Simulation summary

We ran r2SCAN+rVV10 on orthorhombic Sr2ZnSiS5 (Pbca, orthorhombic) and found that its calculated smallest valence-to-conduction band separation at the same k-point is 3.45 eV.
We ran HSE06 hybrid DFT on cristobalite-type PON (I212121, orthorhombic) and found that its calculated smallest valence-to-conduction band separation at the same k-point is 7.27 eV.
When hexagonal YSc2Be3Al3Si3C9 (P63, hexagonal) is calculated with r2SCAN meta-GGA, the D_calc is 3.55 g/cm3 and the cohesive energy per atom is 5.95 eV per atom.
We ran r2SCAN meta-GGA on the (101) surface of Fe2Al9 (P21/c) and found that its surface energy σ is 1.31 J m-2.
When triclinic Ag5TiS4 (P-1, triclinic) is calculated with r2SCAN+rVV10, the D_calc is 6.34 g/cm3, the energy relative to the most stable decomposition products is 62 meV per atom, the cohesive energy per atom is 3.76 eV per atom and the total density of states (TDOS) at EF is 0.25 per eV per atom.
We ran r2SCAN meta-GGA on orthorhombic AuScGeO5 (P212121, orthorhombic) and found that its volume per atom is 11.5 Å^3/atom.
When orthorhombic Rb3Hg2 (Immm, orthorhombic) is calculated with r2SCAN meta-GGA, the magnetization M is 0.00 μB per atom.
When BeCoAlO4 (Pnma) is calculated with r2SCAN+U, the magnetization M is 0.00 μB per atom.
When MgAlON (Pca21) is calculated with r2SCAN meta-GGA, the shear modulus G is 84 GPa and the Young modulus is 214 GPa.
When I-Cu2WS4 (I-42m, tetragonal) is calculated with r2SCAN meta-GGA, the clamped-ion permittivity ε∞ computed with the r2SCAN functional is 5.76.
When cubic Ag2IrGa (Fm-3m, cubic) is calculated with r2SCAN meta-GGA, the volume per atom is 15.8 Å^3/atom.
We ran r2SCAN meta-GGA on the (101) surface of Be3Zn3P4 (Pmm2) and found that its surface energy σ is 0.61 J m-2.
When trigonal Mg3Co2Ru (P-3m1, trigonal) (nonmagnetic calculation) is calculated with r2SCAN meta-GGA, the D_calc is 5.71 g/cm3, the cohesive energy per atom is 3.11 eV per atom and the total density of states (TDOS) at EF is 1.413 per eV per atom.
When YGe3N3 (C2221) is calculated with r2SCAN meta-GGA, the volume per atom is 16.1 Å^3/atom.
When murdochite-type PbCu6O8 is calculated with r2SCAN+U+rVV10, the bulk modulus B0 is 144 GPa.
We ran r2SCAN meta-GGA on NbSiTe (P4/nmm) and found that its D_calc is 6.34 g/cm3, its energy relative to the most stable decomposition products is 31 meV per atom, its cohesive energy per atom is 5.01 eV per atom and its total density of states (TDOS) at EF is 0.43 per eV per atom.
When orthorhombic GaHfF7 (Cmme, orthorhombic) is calculated with r2SCAN+rVV10, the volume per atom is 11.6 Å^3/atom.
We ran r2SCAN meta-GGA on Sr5PtC2S2 (P3m1) and found that its E_f is -1.20 eV per atom.
We ran r2SCAN meta-GGA on perovskite NaSbO3 (Pnma) and found that its shear modulus G is 107 GPa and its Young modulus is 259 GPa.
When orthorhombic Li4O (Pmmn, orthorhombic) is calculated with r2SCAN meta-GGA (remark: the magnetic order is undecided), the largest atomic magnetic moment is 0.03 μ_B, the magnetization is 0.01 T and the absolute spin polarisation at the Fermi level is 1 %.
When orthorhombic LuMnO3 (Pnma, orthorhombic) is calculated with HSE06 hybrid DFT, the calculated electronic band gap is 2.73 eV. In experiments on LuMnO3 (P63cm), the band gap is 1.1 eV (single crystal, onset of optical conductivity).
We ran r2SCAN+U on orthorhombic MnAlF7 (Pmmn, orthorhombic) and found that its mass loss as F2 in the first decomposition step is 8.8 %.
We ran r2SCAN+rVV10 on monoclinic CoScVS4 (Cm, monoclinic) and found that its D_calc is 3.86 g/cm3, its energy relative to the most stable decomposition products is 72 meV per atom and its cohesive energy per atom is 5.10 eV per atom.
We ran r2SCAN meta-GGA on InOsO4 (P21212) and found that its shear modulus G is 74 GPa and its Young modulus is 199 GPa.
We ran r2SCAN+rVV10 on Nb2MoTe4 (P21/m) and found that its E_f is -0.41 eV per atom.
When tetragonal ScNiPt2 (P4/mmm, tetragonal) (double counting: fixed, kelvin: 600) is calculated with PBEsol+DMFT at 600 K with a fixed double counting, paramagnetic, the band gap of the paramagnetic state from DMFT is 0.0 eV, the correlation-induced mass enhancement calculated with DMFT is 1.60, the DMFT-calculated electronic heat capacity coefficient per f.u. is 15.9 mJ/(mol K²), the max. long-lived local moment mz (DMFT, PM phase) is 0.30 μ_B and the maximum DMFT instantaneous local moment √⟨m_z²⟩ is 1.02 μ_B.
We ran r2SCAN meta-GGA on the (110) surface of Hf8C2N3 (C2/m) and found that its surface energy σ is 2.33 J m-2.
We ran r2SCAN+U on orthorhombic ZnFeMoO4 (Imma, orthorhombic) and found that its magnetization M is 0.00 μB per atom.
We ran r2SCAN+rVV10 on MnSc2HfSe6 (R3) and found that its calculated smallest valence-to-conduction band separation at the same k-point is 1.39 eV.
We ran r2SCAN+rVV10 on Ga2C4N4(N2)(CN2)2 (Cmcm) and found that its magnetization M is 0.00 μB per atom.
When AlTiTaN4 (Imma) is calculated with r2SCAN meta-GGA, the D_calc is 6.77 g/cm3, the energy relative to the most stable decomposition products is 85 meV per atom and the cohesive energy per atom is 6.49 eV per atom.
We ran r2SCAN+rVV10 on orthorhombic Mg2CrBi (Pmma, orthorhombic) and found that its E_f is -0.11 eV per atom.